{"compound": "tetragonal BaCo2C2 (barium cobalt carbide)", "space_group": "I4/mmm", "method": "DFT-HSE06", "ΔHf [eV/atom]": 0.27}
{"compound": "rhombohedral Sr2AsCl", "space_group": "R-3m", "method": "DFT-r2SCAN", "calculated minimum vertical band gap [eV]": 1.747}
{"compound": "ilmenite-type SnMnO3", "method": "DFT-r2SCAN", "remark": "not the ground state", "magnetic moment per atom [μB/atom]": 1.00}
{"compound": "rhombohedral Pb2CdSnTe4 (lead cadmium tin telluride)", "space_group": "R3m", "system": "uniaxially strained by +1% along [0001]", "method": "DFT-r2SCAN", "cell parameter a [Å]": 4.504, "lattice parameter c [Å]": 44.49, "D_calc [g/cm^3]": 7.369, "average strain perpendicular to the loading direction [%]": -0.320}
{"compound": "La2MnSn", "space_group": "R3m", "method": "DFT-r2SCAN", "remark": "not the ground state", "near-Fermi-level density of states (DOS, window half-width ≈ 0.2 eV) [states/eV per atom]": 0.972, "Fermi velocity averaged over the Fermi surface [10⁵ m/s]": 2.464, "spin polarization around the Fermi energy [%]": -55.15, "maximum spin magnetic moment on a single atom [Bohr magnetons]": 4.073}
{"compound": "monoclinic Hg2Na2TeSe", "space_group": "C2/m", "method": "DFT (LDA)", "remark": "doubtful: it includes the strain energy of another functional's geometry", "ΔHf [eV/atom]": -0.48}
{"compound": "tetragonal Hf2Si (hafnium silicide)", "space_group": "I4/mcm", "method": "HSEsol", "calculated bandgap energy [eV]": 0.00}
{"compound": "cubic Ge5SiN8", "space_group": "F-43m", "system": "(111) in-plane biaxial strain of +1.5%", "method": "PET-OMat-S (machine-learned potential)", "V/N [Å^3/atom]": 10.2}
{"compound": "Bi3O4Br", "space_group": "P4/mmm", "method": "DFT-r2SCAN", "electron effective mass [m0]": 0.28}
{"compound": "orthorhombic SrTiO3 (strontium titanium oxide)", "space_group": "Imma", "measured": "SrTiO3 (Pm-3m): volume = 11.91 Å³/atom (diffraction)", "method": "DFT-r2SCAN", "V/N [Å^3/atom]": 11.9}
{"compound": "orthorhombic ZrGe (zirconium germanide)", "space_group": "Cmcm", "measured": "ZrGe (Pnma): band gap = 0 eV (metallic, no gap)", "method": "HSE12", "calculated bandgap energy [eV]": 0.00}
{"compound": "CsKSe", "space_group": "P42/mmc", "method": "SG4", "V/N [Å^3/atom]": 43.5}
{"compound": "rhombohedral Sr2AuN (strontium gold nitride)", "space_group": "R-3m", "method": "DFT-PBEsol", "G_Hill [GPa]": 25.26, "polycrystalline Young's modulus (Hill) [GPa]": 64.59, "elastic stiffness coefficient c11 [GPa]": 79.57, "elastic stiffness coefficient c12 [GPa]": 28.82, "elastic stiffness coefficient c13 [GPa]": 32.98}
{"compound": "ScInN2", "space_group": "I41/amd", "system": "-0.75% biaxial strain in the (001) plane", "method": "PET-MAD-S 1.6+D3(BJ) (machine-learned potential)", "energy relative to the unstrained structure [meV/atom]": 1.498, "⟨σ∥⟩ (tension positive) [GPa]": -2.768}
{"compound": "PbCl4", "space_group": "I-42m", "system": "at 3 GPa", "method": "PET-OMat-S+D3(BJ) (machine-learned potential)", "lowest zone-center optical phonon frequency (negative if imaginary) [cm^-1]": 67.23}
{"compound": "SrPbSn2O6", "space_group": "R3", "system": "+1.6% uniaxial strain along [0001], other dimensions held", "method": "PBEsol+D3(BJ)", "calculated bandgap energy [eV]": 2.37}
{"compound": "trigonal ZrPbP2O8", "space_group": "P-3m1", "system": "keeping the BaZrP2O8 lattice", "method": "DFT-HSE06", "mean nearest-neighbor separation [Å]": 1.694, "avg. NN distance at the Pb site (12 neighbors) [Å]": 3.018}
{"compound": "orthorhombic VRh intermetallic", "space_group": "Cmmm", "system": "+4.5% equibiaxial strain in (100), other strain components zero", "method": "HISS", "calculated bandgap energy [eV]": 0.00}
{"compound": "orthorhombic SrCaAu2Zn intermetallic", "space_group": "Imm2", "method": "AM05", "V/N [Å^3/atom]": 24.3}
{"compound": "tetragonal LiCd2GaS4 (lithium cadmium gallium sulfide)", "space_group": "I-42m", "system": "(001) in-plane biaxial strain of +3%", "method": "DFT-PBEsol", "lowest zone-center optical phonon frequency (negative if imaginary) [cm^-1]": 64.98}
{"compound": "LN-type TiZnO3", "measured": "TiZnO3 (R-3): band gap = 3.06 eV", "method": "r2SCANh", "calculated bandgap energy [eV]": 4.19}
{"compound": "tetragonal W2Co6Al3Cu intermetallic", "space_group": "I4mm", "method": "DFT-r2SCAN", "ΔHf [eV/atom]": -0.14}
{"compound": "rhombohedral LaPd2Sb (lanthanum palladium antimonide)", "space_group": "R-3m", "method": "LDA+SOC", "remark": "doubtful: it includes the strain energy of another functional's geometry", "ΔHf [eV/atom]": -0.82}
{"compound": "tetragonal Ti3Cu2 intermetallic", "space_group": "I4/mmm", "system": "external pressure of 2 GPa", "method": "EAM (force field)", "remark": "without LO-TO splitting", "top zone-centre optical mode [cm^-1]": 294}